DFT results

| crystal | space group | case | measured | theory | remark | cell volume per atom [Å³/atom] |
|---|---|---|---|---|---|---|
| ordered Mg0.5Zn0.5O | I-42d, tetragonal | +1% biaxial strain in the (100) plane | - | PBEsol | - | 11.9 |
| ordered WS1.25Se0.75 | Cm, monoclinic | Cm order with 45% unlike pairs | - | PET-OMat-S+D3(BJ) (machine-learned potential) | - | 18.4 |
| Sc3Al2N5 | Immm | - | - | PBEsol | - | 10.1 |
| Mg2SnSiN4 | Aem2, orthorhombic | - | - | PBEsol | - | 12.3 |
| SnZnO2 | Pm, monoclinic | at 6 GPa | - | MACE-MPA-0+D3(BJ) (machine-learned potential) | - | 13.5 |
| Zn2InGaO5 | P63/mmc, hexagonal | - | - | PET-OMat-S (machine-learned potential) | - | 12.3 |
| W3MoS2Te6 | Pm, monoclinic | at 4 GPa | - | PBE+D3(BJ) | - | 21.5 |
| manganese(II) telluride (MnTe) | I-4m2, tetragonal | at 1.5 GPa | MnTe (P63/mmc) at ambient pressure: volume = 25.70 Å³/atom (300 K, diffraction) | MACE-MPA-0 (machine-learned potential) | doubtful | 31.7 |
| B2NAs | Amm2 | - | - | GFN1-xTB (tight binding) | doubtful: it relaxed to a cell whose proportions differ from the given one's by over 8% | 11.6 |
| ordered ZnS0.5Se0.5 | P3m1, trigonal | - | - | r2SCAN | - | 21.2 |
| zinc-blende GaSb | F-43m | - | - | RPBE+D3 | - | 29.5 |
| ordered Sn0.2Si0.8 | Cm, monoclinic | -1% biaxial strain in the (010) plane | - | MACE-MPA-0 (machine-learned potential) | - | 22.9 |
| MnFe2Ni9 | P-3m1 | -0.75% biaxial strain in the (0001) plane | - | PBEsol | - | 10.6 |
| beta-trisilicon tetranitride | - | +1.6% biaxial strain in the (0001) plane | unstrained Si3N4 (P63/m): volume = 10.40 Å³/atom (295 K, diffraction) | PET-OMAD-S (machine-learned potential) | - | 10.8 |
| ordered Hf0.5Zr0.5O2 | P-4m2, tetragonal | +0.5% biaxial strain in the (110) plane | - | MACE-MPA-0 (machine-learned potential) | - | 11.6 |
| antiperovskite Cr3GaN | - | - | - | PET-OMAD-S (machine-learned potential) | - | 10.8 |
| In2GaAl2P5 | Cm, monoclinic | -1% biaxial strain in the (010) plane | - | PBE | - | 22.6 |
| Mn2CoNi | Pmmm, orthorhombic | at 8 GPa | - | PBEsol | - | 10.2 |
| SrAl2SnO6 | R32, rhombohedral | - | - | PBEsol | - | 10.5 |
| MgNd | P4/mmm, tetragonal | - | MgNd (Pm-3m): volume = 29.23 Å³/atom (diffraction) | r2SCAN | - | 30.8 |
| trigonal tellurium | - | - | volume = 33.99 Å³/atom (diffraction) | r²SCAN+D3(BJ) | - | 33.8 |
| wurtzite magnesium telluride | - | -2.4% biaxial strain in the (0001) plane | unstrained MgTe (P63mc): volume = 33.00 Å³/atom (diffraction) | PET-MAD-S 1.6 (machine-learned potential) | - | 32.8 |
| ordered Cd0.5Hg0.5Se | P-4m2, tetragonal | - | - | PBE+D3 | - | 29.2 |
| Cu2PbGeSe4 | I-4 | - | - | PBE | - | 26.2 |
| Hg2PBr | R3m | - | - | PBE+D3(BJ) | - | 29.8 |
| Ga3NPAs | P3m1, trigonal | - | - | PBEsol | - | 17.9 |
| HfSSe | P2/m, monoclinic | +0.75% biaxial strain in the (100) plane | - | PET-OMat-S+D3(BJ) (machine-learned potential) | - | 23.3 |
| ordered NiGe0.125Si0.875 | Cm, monoclinic | -1.6% biaxial strain in the (001) plane | - | r2SCAN | - | 11.9 |
| In2Ga2AlAs5 | R3m, rhombohedral | - | - | PET-MAD-S 1.6 (machine-learned potential) | - | 25.1 |
| Co2Ni3Si10 | I4/mmm, tetragonal | - | - | WC | - | 12.9 |
| Mg3Zn2CdO6 | Pm | -2.4% uniaxial strain along [010] | - | PET-MAD-S 1.6+D3(BJ) (machine-learned potential) | - | 12.2 |
| ruthenium metal (Ru) | I4/mmm, tetragonal | - | Ru (P63/mmc): volume = 13.55 Å³/atom (diffraction) | CHGNet 0.3.0 (machine-learned potential) | - | 14.2 |